Ni$_{3}$SSe$_{2}$ [P3m1]; AM05; DOS within ~0.4 eV of E$_{F}$: 0.807 states/eV per atom
Zr$_{2}$CN [Fmmm]; GGA-PBEsol; lattice parameter a: 6.526 Å; unit-cell edge length b: 9.228 Å; cell parameter along the c axis: 13.06 Å; ρ: 7.039 g/cm³; average nearest-neighbor distance ⟨d$_{NN}$⟩: 2.295 Å; min. NN distance for Zr: 2.281 Å
LaPrCl6 [P-6]; GGA-PBEsol; lattice parameter a: 7.405 Å; cell parameter along the c axis: 4.251 Å; ρ: 4.051 g/cm³; average nearest-neighbor distance ⟨d$_{NN}$⟩: 2.887 Å; shortest Pr–neighbor distance in the first coordination shell: 2.872 Å; first-shell Pr bond distance (max.): 2.909 Å
Mn2Ir2SnSi [Pmn21]; GGA-PBE; lattice parameter a: 4.064 Å; unit-cell edge length b: 6.157 Å; cell parameter along the c axis: 7.582 Å; ρ: 11.22 g/cm³; average nearest-neighbor distance ⟨d$_{NN}$⟩: 2.520 Å; shortest Sn–neighbor distance in the first coordination shell: 2.588 Å
Co3NiGe4 [R3], +0.8% biaxial strain in the (0001) plane; LDA; strain energy per atom: 1.541 meV atom⁻¹; half-trace of the in-plane stress tensor (compression negative): 2.514 GPa
PtNi$_{2}$ [Cmmm]; MEAM (force field); volume per atom: 12 A^3/atom
InGaO$_{3}$ [Cm], -3% uniaxial strain along [010]; PBE+D3; volume per atom: 12 A^3/atom; vs expt.: unstrained InGaO3 (P63/mmc): volume = 11.42 Å³/atom (diffraction)
Ca$_{2}$Pb$_{3}$Si$_{3}$ [P$\bar{4}$m2]; GGA-PBEsol; formation enthalpy: -0.1 eV per atom
HfVO$_{4}$ [I$\bar{4}$m2]; CHGNet 0.3.0 (machine-learned potential) (remark: without LO-TO splitting); top zone-centre optical mode: 562 1/cm
TiSi$_{2}$GeO$_{8}$ [P$\bar{1}$]; MACE-MPA-0 (machine-learned potential); bulk modulus B: 241 GPa
TaReS4 [P-6m2], at 6 GPa; rev-vdW-DF2; volume per atom: 17 A^3/atom
ScLuAl$_{2}$O$_{6}$ [P$\bar{3}$m1]; GGA-PBEsol; hole effective mass (harmonic mean over directions): 1.122 mₑ